Computed values

## α2-trititanium aluminide
DFT (LDA) results
volume: 16 Å³ per atom
observed: volume = 16.72 Å³/atom (300 K, diffraction)

## rock-salt silver bromide (Fm-3m)
DFT-PBEsol results
volume: 23 Å³ per atom
observed: volume = 24.07 Å³/atom (diffraction)

## Ag2AsMg2Sb (P-4m2)
DFT-PBEsol results
volume: 21 Å³ per atom

## ZnGeN2 (zinc germanium nitride) (R-3m), biaxial ε∥ = -0.5%, (0001) plane
PBE+U results
volume: 10 Å³ per atom
observed: unstrained ZnGeN2 (Pna21): volume = 11.40 Å³/atom (diffraction)

## sphalerite (zinc sulphide), at 10 GPa
DFT-PBEsol results
volume: 17 Å³ per atom
observed: ZnS (F-43m) at ambient pressure: volume = 20.51 Å³/atom (diffraction)

## rutile ZnF2 (P42/mnm), at 3 GPa
PET-MAD-S 1.6 (machine-learned potential) results
volume: 11 Å³ per atom
observed: ZnF2 (P42/mnm) at ambient pressure: volume = 11.56 Å³/atom (diffraction)

## rhombohedral Al4C3 (R-3m)
DFT-PBEsol results
volume: 11 Å³ per atom
observed: volume = 11.42 Å³/atom (diffraction)

## KS2Y (R-3m), at 2 GPa
DFT-PBEsol results
volume: 24 Å³ per atom
observed: KS2Y (R-3m) at ambient pressure: volume = 25.54 Å³/atom (293 K, diffraction)

## VFeSb (F-43m), at 6 GPa
DFT (LDA) results
volume: 15 Å³ per atom

## TaNbMoP3 (P-6)
PET-OMAD-S (machine-learned potential) results
volume: 15 Å³ per atom

## InBNP (P3m1)
DFT-r2SCAN results
volume: 14 Å³ per atom

## fcc copper
DFT (LDA) results
volume: 11 Å³ per atom
observed: volume = 11.81 Å³/atom (diffraction)

## cubic zinc telluride
MS2 results
volume: 28 Å³ per atom
observed: volume = 28.22 Å³/atom (diffraction)

## AlLi2Pd (F-43m)
DFT-r2SCAN results
volume: 14 Å³ per atom
observed: volume = 13.72 Å³/atom (diffraction)

## MoNb (Pm-3m), (1,1) superlattice
MACE-MPA-0 (machine-learned potential) results
volume: 17 Å³ per atom

## BN (Fmm2), +1% biaxial strain in the (010) plane
DFT (LDA) results
volume: 9 Å³ per atom
observed: unstrained BN (F-43m): volume = 5.91 Å³/atom (diffraction)